Calculated properties

Zn7Al intermetallic (No. 225) by DFT (PBEsol) -> mean density of states in a window of roughly ±0.2 eV centred on EF 0.277 states/eV per atom, polycrystalline shear modulus in the Voigt-Reuss-Hill approximation 30.47 GPa, Hill-averaged Young's modulus 81.86 GPa, elastic constant C11 151.6 GPa, elastic constant C12 54.94 GPa, elastic constant C44 22.17 GPa
Rh2CdCu3 intermetallic (No. 65) by PBEsol+DMFT -> calculated band gap 0.00 eV
In4Sb3Bi (No. 215) by MACE-MPA-0 (machine-learned potential) (remark: without LO-TO splitting) -> highest Γ-point phonon frequency 168 cm⁻¹
sodium yttrium indium iodide (NaYIn2I6) (No. 146) by DFT (PBEsol) -> lowest q = 0 optical phonon frequency ν_opt (minus sign if imaginary) 29.20 cm⁻¹, relative permittivity εr (electronic contribution, averaged over directions) 4.987, orientationally averaged refractive index in the long-wavelength limit 2.233, refractive index difference ne − no -0.074
TaNb3Ni2 intermetallic (No. 42) by DFT (PBEsol) -> cell volume per atom 15.2 A^3/atom
silver copper gallium oxide (AgCuGa2O4) (No. 187), at 1.5 GPa by HSE06 hybrid DFT -> calculated band gap 1.74 eV
ZnSe (P3m1), on the lattice of ZnS by PBEsol0 -> calculated band gap 3.68 eV; vs experiment: unstrained ZnSe (zincblende, F-43m): band gap 2.82 eV (0 K)
Ca2Cl3F (No. 31) by PET-MAD-S 1.6 (machine-learned potential) -> polycrystalline shear modulus in the Voigt-Reuss-Hill approximation 18.73 GPa, Hill-averaged Young's modulus 46.63 GPa, highest Γ-point phonon frequency of the simulation cell 349.9 cm⁻¹, Poisson's ratio from the Hill-averaged bulk and shear moduli 0.244, longitudinal wave velocity of the polycrystalline aggregate 4.564 km/s, vt (polycrystal) 2.654 km/s
BSF (No. 156) by HSE06+D3(BJ) -> calculated band gap 5.03 eV
Mg2ScPd3 (P4/mmm), -1.5% uniaxial strain along [110] by r2SCAN meta-GGA -> a 3.231 Å, unit-cell parameter c 9.431 Å, ρ_calc 6.966 g cm⁻³, ⟨dNN⟩ 2.748 Å, shortest bond length from Sc to its first coordination sphere 2.775 Å, maximum first-shell Sc–neighbour separation r_max 2.808 Å
Ta2Mo3 intermetallic (No. 139) by r2SCAN meta-GGA -> calculated band gap 0.00 eV
Mo3W2Al intermetallic (No. 123) by HISS -> calculated band gap 0.00 eV
2H-TaS2, +3% strain along [11-20], no Poisson relaxation by r2SCAN+D3(BJ) -> mean density of states in a window of roughly ±0.2 eV centred on EF 0.792 states/eV per atom, strain energy Es 10.52 meV per atom, tension-positive uniaxial stress 5.780 GPa
rubidium lanthanum gold bromide (RbLaAu2Br6) (No. 146) by DFT (PBEsol) -> ΔHf -1.15 eV atom⁻¹
chalcopyrite ZnSnP2 (No. 122) by M06-HF -> calculated minimum direct energy gap 5.825 eV; vs experiment: band gap 1.66 eV (chalcopyrite, at Γ)
tin telluride (SnTe) (No. 166), -0.75% isotropic strain within the (0001) plane by rVV10 -> cell volume per atom 34.9 A^3/atom; vs experiment: unstrained SnTe (Fm-3m): volume 31.11 Å³/atom (diffraction)
Mg2ZrTaN4 (P2/m) by r2SCAN meta-GGA -> cell volume per atom 10.9 A^3/atom
ZrNbAl4 intermetallic (No. 216), (001) biaxial strain, ε∥ = +1%, ε⊥ = 0 by r2SCAN meta-GGA -> lowest q = 0 optical phonon frequency ν_opt (minus sign if imaginary) 149.9 cm⁻¹
MnFeNi10 intermetallic (No. 12) by r2SCAN meta-GGA -> lowest q = 0 optical phonon frequency ν_opt (minus sign if imaginary) 140.4 cm⁻¹
LuTaGe4 (Amm2) by r2SCAN+SOC -> cell volume per atom 18.0 A^3/atom
D022 TaAl3, -0.5% isotropic strain within the (100) plane by DFT (PBEsol) -> mean density of states in a window of roughly ±0.2 eV centred on EF 0.167 states/eV per atom, average Fermi velocity 3.264 10⁵ m/s, strain energy Es 0.711 meV per atom, average in-plane normal stress (+ tensile, − compressive) -1.460 GPa
V2S5 (C2/c) by r2SCAN meta-GGA -> lowest q = 0 optical phonon frequency ν_opt (minus sign if imaginary) 107.2 cm⁻¹
Co3Ag2Cu intermetallic (No. 12) by DFT (PBEsol) -> ρ_calc 9.843 g cm⁻³, ⟨dNN⟩ 2.493 Å, a 8.525 Å, length of lattice vector b 2.640 Å, unit-cell parameter c 7.445 Å, β angle of the conventional unit cell 113.3 degrees
wurtzite-derived Mg2SbN3, -0.8% uniaxial deformation along [001] by DFT (PBEsol) -> strain energy Es 0.387 meV per atom, tension-positive uniaxial stress -1.064 GPa
TaW2Nb intermetallic (No. 216) by DFT (PBEsol) (remark: doubtful) -> average Fermi velocity 7.075 10⁵ m/s
stannite Cu2ZnSiTe4 (No. 121), +2.4% isotropic strain within the (100) plane by r2SCAN meta-GGA -> lowest q = 0 optical phonon frequency ν_opt (minus sign if imaginary) 58.50 cm⁻¹
magnesium mercury zinc telluride (MgHg3ZnTe5) (No. 160) by HISS -> calculated band gap 0.91 eV
Y2In2GaN5 (R-3m) by DFT (PBEsol) -> cell volume per atom 12.6 A^3/atom
Co2CuAl2 intermetallic (No. 8) by HSE06 hybrid DFT -> calculated band gap 0.00 eV
fluorite-type CoSi2, -3% strain along [111], no Poisson relaxation by DFT-LDA -> calculated band gap 0.00 eV
YScCu2Ga2 (P-3m1), at 9 GPa by HSE06 hybrid DFT (remark: without LO-TO splitting) -> highest Γ-point phonon frequency 266 cm⁻¹
titanium yttrium sulfide (Ti2YS) (No. 160) by HSEsol -> cell volume per atom 19.7 A^3/atom